Calculated properties

silica in Imma, No. 74, +1.6% biaxial strain in the (100) plane by PBE → V/N 19.4 A^3/atom; vs measured: unstrained SiO2 (P3221): volume = 12.55 Å³/atom (diffraction)
orthorhombic silicon disulfide in Ibam, No. 72, +2.4% biaxial strain in the (001) plane by PBE+D2 → calculated band gap E_g 2.71 eV
ordered PtNiGe₀.₅Si₁.₅ in Pm, No. 6 by PBEsol → formation enthalpy -0.58 eV atom⁻¹
2H-SiC in P63mc, started as wurtzite by PET-MAD-S 1.6 (machine-learned potential) → total energy with respect to the R3m structure 10.33 meV atom⁻¹
Li6Hf2O7 in C2/c, +3% biaxial strain in the (001) plane by PET-OMat-S (machine-learned potential) → strain energy 14.60 meV atom⁻¹, avg. in-plane stress (+ = tension) 7.123 GPa
fcc lanthanum trihydride, +0.5% uniaxial strain along [110] by PBE → theoretical density 5.449 g cm⁻³, average nearest-neighbor distance 2.411 Å, minimum first-shell coordination distance d_min of La 2.412 Å, maximum first-shell La–neighbour separation r_max 2.414 Å, average transverse strain -0.197 %; vs measured: unstrained LaH3 (face-centred cubic, Fm-3m): density = 5.36 g/cm³
InAlO₃ in R3̄c, No. 167 by MACE-MPA-0 (machine-learned potential) → V/N 10.3 A^3/atom
CuW in P4/mmm, No. 123 by PBEsol → lowest zone-center optical phonon frequency (negative if imaginary) 155.2 1/cm
LiZr2NiIn in Cmmm by PBE (remark: without LO-TO splitting) → highest-frequency Γ mode without LO–TO splitting 475 1/cm
MoReTe₄ in P6̄m2, No. 187, at 8 GPa by SCAN → density of electronic states g(E) within roughly 0.2 eV on either side of the Fermi level 0.507 states/eV per atom
CuNiSe₂ in P3m1, No. 156, -2% biaxial strain in the (0001) plane by r2SCAN → V/N 17.9 A^3/atom
ScIn2N3 in P3m1 by LDA (remark: without LO-TO splitting) → highest-frequency Γ mode without LO–TO splitting 632 1/cm
CuBO₂ in P2₁/c, No. 14 by PBEsol → formation enthalpy -1.56 eV atom⁻¹
Si5C3 in Cm, -0.8% biaxial strain in the (001) plane by GFN1-xTB (tight binding) → V/N 13.6 A^3/atom
Na3Sb in Pmm2, at 2 GPa by r2SCAN → V/N 25.9 A^3/atom; vs measured: Na3Sb (P63/mmc) at ambient pressure: volume = 29.48 Å³/atom (diffraction)
ordered Zr₀.₂₅Ti₀.₇₅O₂ in C222, No. 21, +1.5% biaxial strain in the (010) plane by rigid-ion Morse (force field) → V/N 12.3 A^3/atom
SnSSe, 2D sheet by PBEsol → length of lattice vector a 3.720 Å, average nearest-neighbor distance 2.623 Å, height difference Δz between the highest and lowest atoms 3.061 Å, minimum first-shell coordination distance d_min of S 2.593 Å, maximum first-shell S–neighbour separation r_max 2.593 Å
Al2PAs in P-4m2 by PET-OMat-S (machine-learned potential) (remark: without LO-TO splitting) → highest-frequency Γ mode without LO–TO splitting 403 1/cm
KBe₂BO₃F₂ in R32, No. 155 by PBEsol → hole effective mass m_h* harmonically averaged over directions 2.676 m_e
titanium arsenide in Fm3̄m, No. 225 by PBE → c44 39.72 GPa, Poisson's ratio (Voigt–Reuss–Hill average) 0.272, polycrystalline longitudinal sound velocity 5.864 km s⁻¹, transverse acoustic velocity v_T in polycrystalline form 3.281 km s⁻¹, θ_D^el 418.6 K
LiCdPO₄ in I4̄, No. 82 by PBE → length of lattice vector a 5.034 Å, c 7.606 Å, theoretical density 3.692 g cm⁻³, average nearest-neighbor distance 1.718 Å, minimum first-shell coordination distance d_min of Cd 2.228 Å, maximum first-shell Cd–neighbour separation r_max 2.228 Å
GaSb₄As₅ in Cm, No. 8 by PET-OMAD-S (machine-learned potential) (remark: without LO-TO splitting) → highest-frequency Γ mode without LO–TO splitting 255 1/cm
PtCuOSe in R3m, No. 160 by PET-OMat-S (machine-learned potential) → VRH shear modulus G 36.68 GPa, VRH Young's modulus 99.74 GPa, c11 124.8 GPa, c12 86.97 GPa, c13 101.6 GPa, c33 346.2 GPa
NbRuC in P-62m by PET-MAD-S 1.6 (machine-learned potential) → lowest zone-center optical phonon frequency (negative if imaginary) -28.75 1/cm
silver subfluoride (Ag₂F) by LDA → density of electronic states g(E) within roughly 0.2 eV on either side of the Fermi level 0.132 states/eV per atom
ordered Na₀.₅Li₀.₅Ta₀.₅Nb₀.₅O₃ in R3, No. 146, +1.2% uniaxial strain along [0001] by HSE06@PBE → calculated smallest direct gap 6.203 eV
ordered Cd₀.₅Hg₀.₅Te in R3m, No. 160, +4.5% uniaxial strain along [0001], other dimensions held by Stillinger-Weber (force field) → strain energy 14.33 meV atom⁻¹, uniaxial stress σ (positive in tension) 2.942 GPa
Sr₂TiNbO₆ in P4/mmm, No. 123, +1.5% uniaxial strain along [100] by r2SCAN → density of electronic states g(E) within roughly 0.2 eV on either side of the Fermi level 0.208 states/eV per atom
rutile MgF2 in P42/mnm by PET-OMat-S (machine-learned potential) (remark: without LO-TO splitting) → highest-frequency Γ mode without LO–TO splitting 491 1/cm; vs measured: highest zone-centre phonon = 515 cm⁻¹ (polarized Raman scattering at room temperature)
CuPt-ordered GaAlAs2 in R3m, -1.5% uniaxial strain along [1-100] by PBE → V/N 23.6 A^3/atom
titanium dioxide in P4₂/nmc, No. 137, on the lattice of HfO2 by PBEsol → hole effective mass m_h* harmonically averaged over directions 1.271 m_e; vs measured: unstrained TiO2 (anatase, I41/amd): hole mass = 0.8 m_e (298 K)
cuprous oxide in Pn3̄m, No. 224, -1.2% biaxial strain in the (110) plane by PBEsol → conduction-band effective mass 0.97 m_e; vs measured: unstrained Cu2O (cuprite, Pn-3m): electron mass = 0.99 m_e